DFT results

According to PBEsol, CaSc2SnO6 (space group R3) has a Debye characteristic temperature from elastic data of 562.0 K.

According to r²SCAN, Li5H4F (space group R-3m) has a volume per atom of 8 Å3/atom.

At the PET-OMAD-S (machine-learned potential) level, Al2Se2Te (space group I41md) shows an elastic modulus C44 of 19.37 GPa, a Poisson's ratio from the Hill-averaged bulk and shear moduli of 0.211, a polycrystalline longitudinal elastic wave velocity v_l of 3.426 km/s, a transverse acoustic velocity v_T in polycrystalline form of 2.074 km/s and a Debye characteristic temperature from elastic data of 224.7 K.

According to LDA, K2CdSnS4 (space group I-42m) ((110) in-plane biaxial strain of +1%) has a volume per atom of 24 Å3/atom.

At the PBEsol+DMFT level, beta-Al2TiO5 shows a maximum dynamically screened moment of a d shell in the paramagnetic state of 0.043 Bohr magnetons and a maximum equal-time d-shell moment of 1.172 Bohr magnetons.

According to PBEsol+DMFT, Sc2NbSi2 (space group P4/mbm) (remark: doubtful: differences from other cells or methods may come from unequal k-meshes, smearings or other settings) has a QP mass enhancement of 1.135.

Measurements on Au (Fm-3m) find an electron–phonon coupling constant of 0.13 (femtosecond pump-probe reflectivity). At the PBEsol level, Au (space group Fm-3m) shows an electron-phonon coupling parameter of 0.168 and an electron mean free path (EMFP) at 300 K of 36.11 nm.

At the PBEsol level, YSi2 (space group P6/mmm) (under uniaxial strain of +1.6% in the [0001] direction, other dimensions fixed) (remark: without LO-TO splitting) shows a maximum zone-center phonon frequency (no LO-TO splitting) of 415 cm^-1.

At the GFN1-xTB (tight binding) level, Ga5P2As3 (space group I-4m2) shows a lowest Γ-point phonon frequency excluding acoustic modes (imaginary reported as negative) of 53.28 cm^-1.

Experimentally, unstrained ZnS (F-43m) has a volume of 19.78 Å³/atom (diffraction). According to HSE06, sphalerite (ZnS) ((110) in-plane biaxial strain of -0.8%) has a volume per atom of 20 Å3/atom.

According to r²SCAN, Rh2Ni3 (space group Immm) ((100) in-plane biaxial strain of -1%) (remark: doubtful: two programs disagree under PBEsol) has a total magnetic moment per atom of 0.9 Bohr magnetons per atom.

At the Stillinger-Weber (force field) level, ordered Hg0.5Zn0.5Se (space group P-4m2) shows a lowest Γ-point phonon frequency excluding acoustic modes (imaginary reported as negative) of 81.30 cm^-1.